First-principles data

With r²SCAN, we obtain for MgCoGa3O7 (Cmme) a net spin moment of 0.00 μB per atom. Calculations on the lead ruthenium zirconium oxide Pb2RuZrO6 (#87) with GGA-PBEsol yield a net spin moment of 0.20 μB per atom. Calculations on Cu2CoSiS4 (I-42m) with optB88-vdW yield a net spin moment of 0.00 μB per atom. Experimentally, NiMnSb (F-43m) has a saturation moment per atom of 1.33 μB (C1_b half-Heusler). With r²SCAN, we obtain for half-Heusler NiMnSb (F-43m) a net spin moment of 1.34 μB per atom. Calculations on BiRuO3 (Pm-3m) with r²SCAN yield a net spin moment of 0.23 μB per atom. Calculations on the cadmium manganese telluride Cd3MnTe4 (#25) (+4.5% biaxial strain in (001), no Poisson relaxation) with r²SCAN yield a net spin moment of 0.00 μB per atom. With GGA-PBEsol, we obtain for antiperovskite Co3SnC (Pm-3m) a net spin moment of 0.29 μB per atom. With GGA-PBE, we obtain for NiFe2Co (P-6m2) a net spin moment of 1.82 μB per atom. Calculations on MnBi2Se2Te2 (R3m) with rev-vdW-DF2 yield a net spin moment of 0.71 μB per atom. With rSCAN, we obtain for the barium ruthenium niobium oxide Ba2RuNbO6 (#123) a net spin moment of 0.12 μB per atom. Calculations on MnAsO4F (Pnma) with PBE+U yield a net spin moment of 0.43 μB per atom. With revPBE, we obtain for NbVO4 (I41md) (on the lattice of TiVO4) a net spin moment of 0.33 μB per atom. With PBE+U, we obtain for an atomically thin sheet of cadmium nickel chloride CdNiCl4 a net spin moment of 0.33 μB per atom. Calculations on FeCo2Pt2 (I4/mmm) with GGA-PBE yield a net spin moment of 1.41 μB per atom. Calculations on the Ti-Nb-Co compound TiNbCo4 (#216) (under biaxial strain of +2.4% in the (111) plane) with TPSS yield a net spin moment of 0.29 μB per atom. Calculations on the Ce-La-Zn compound CeLaZn4 (#44) (under biaxial strain of -1.5% in the (001) plane) with GGA-PBEsol yield a net spin moment of 0.06 μB per atom. In the lab, Fe0.5Pd0.5 (alloy, Fm-3m) at ambient pressure shows a saturation moment per atom of 1.604 μB. Calculations on FePd (iron palladium) (#221) (at p = 1.5 GPa) with GGA-PBEsol (remark: not the ground state) yield a net spin moment of 1.69 μB per atom. With GGA-PBE, we obtain for Mo3Ni2Si (Fd-3m) a net spin moment of 0.00 μB per atom. Calculations on the yttrium nickel aluminum sulfide Y3NiAlS7 (#173) with LDA+U (remark: not the ground state; doubtful) yield a net spin moment of 0.17 μB per atom. With WC, we obtain for the Mn-Co-Pt-Pd compound MnCoPt3Pd3 (#115) (at the lattice parameters of MnCoPt3Ni3) a net spin moment of 0.88 μB per atom. With PBE+U, we obtain for La2IrFeO6 (P21/c) a net spin moment of 0.50 μB per atom. With r2SCAN+D3(BJ), we obtain for CuGeH12N2O6 (#2) (at the lattice parameters of H12CuSnN2O6) a net spin moment of 0.05 μB per atom. Experiment gives unstrained MnCoNiAl (alloy, Pm-3m) a saturation moment per atom of 1.17 μB (0 K, VSM at 1.5 T). Calculations on MnCoNiAl (P4mm) (+1.5% shear strain between [110] and [001]) with RPBE yield a net spin moment of 1.15 μB per atom. With GGA-PBE, we obtain for the manganese mercury sulfide MnHg2S3 (#119) (+1.5% biaxial strain in (100), no Poisson relaxation) a net spin moment of 0.00 μB per atom. Calculations on the strontium chromium oxide Sr5Cr3O10 (#139) with PBE+U yield a net spin moment of 0.06 μB per atom. Calculations on the tungsten vanadium nitride W4VN5 (#87) (at p = 3 GPa) with BLYP (remark: doubtful) yield a net spin moment of 0.22 μB per atom. With GGA-PBEsol, we obtain for the hafnium tungsten titanium oxide Hf2WTiO8 (#6) (under biaxial strain of -0.8% in the (001) plane) a net spin moment of 0.00 μB per atom. Calculations on Mn4O3F5 (Imm2) with r²SCAN yield a net spin moment of 1.42 μB per atom. With PBE+U, we obtain for the sodium nickel indium fluoride NaNiInF6 (#150) a net spin moment of 0.22 μB per atom. Calculations on the zinc copper oxide Zn3Cu5O8 (#99) with PBE+D3(BJ) yield a net spin moment of 0.05 μB per atom. With GGA-PBEsol, we obtain for RuIrCo (P3m1) (at 6 GPa) a net spin moment of 0.00 μB per atom. With PBE+U, we obtain for the chromium vanadium oxide CrVO3 (#155) a net spin moment of 0.00 μB per atom.